Q: What does DFT-PBE give for In2AsSb (space group P3m1) (-1.5% strain applied along the [0001] axis)?
A: The volume is 32 Å³ per atom.

Task: estimate the WC result for Ba3ZnP2S (space group P4/mmm).
Answer: theoretical smallest direct gap 0.709 eV

Task: estimate the WC result for La2FeAlO6 (space group P4/mmm).
Answer: density of states within about 0.2 eV of the Fermi level 0.259 states/eV per atom and spin polarisation near the Fermi level -57.38 %

Q: What does DFT (LDA) give for indium bismuthide (space group P63/mmc)?
A: The volume is 30 Å³ per atom.
Measurements on InBi (P4/nmm) find a volume of 29.88 Å³/atom (diffraction).